Ce₃Ga₃Ge₂O₁₀S₃ (P6̄2c) by vdW-DF-cx → E_form -2.2 eV atom⁻¹
Ru2Si3 (Pbcn) by r2SCAN meta-GGA → E_form -0.6 eV atom⁻¹
A15 trichromium silicide by rev-vdW-DF2 → second-order elastic constant C33 494 GPa, second-order elastic constant C44 143 GPa, second-order elastic constant C66 143 GPa [lab value: C44 = 129 GPa]
CdI2-type germanium diiodide by optB86b-vdW → atomic volume 36 A^3/atom [lab value: GeI2 (P-6m2): volume = 32.94 Å³/atom (diffraction)]
hcp hafnium by r2SCAN+D3 → B0 113 GPa [lab value: bulk modulus = 109 GPa]
Ti3SiC2 (P63/mmc) by r2SCANh → B0 201 GPa [lab value: bulk modulus = 185.6 GPa]
zincblende beryllium selenide (F4̄3m) by optB88-vdW → atomic volume 17 A^3/atom
CsCdAuS2 (Cmme), on the r2SCAN+rVV10 structure by G0W0@r2SCAN, plus r2SCAN's shift by spin-orbit coupling → theoretical electronic band gap 3.5 eV [lab value: CsCdAuS2 (orthorhombic): band gap = 3.06 eV]
RbCu₂VS₄ (Ama2) by DFT (PBE) → a 7.536 Å, length of lattice vector b 18.741 Å, c-axis lattice parameter 5.436 Å [lab value: a = 7.382, b = 18.187, c = 5.413 Å (293 K, diffraction, on the paper's own axes)]
CrF2 (P21/c) by vdW-DF-cx → a 3.603 Å, length of lattice vector b 4.652 Å, c-axis lattice parameter 5.493 Å, β 120.62 ° [lab value: a = 3.513, b = 4.713, c = 5.565 Å (293 K, powder XRD, on the paper's own axes)]
scheelite strontium tungstate (I4₁/a) by r2SCANh (remark: of the electrons alone, at long wavelengths) → index of refraction 1.80, birefringence magnitude 0.00792 [lab value: refractive index = 1.8897 (scheelite, single crystal, at 632.8 nm, in the basal plane, minimum deviation prism)]
sodium trihydrogen selenite (NaH₃Se₂O₆) (P2₁/c) by DFT (PBEsol) → E_form -1.1 eV atom⁻¹ [lab value: formation enthalpy = -1316.6 kJ/mol (single crystal, 298.15 K, solution/reaction calorimetry)]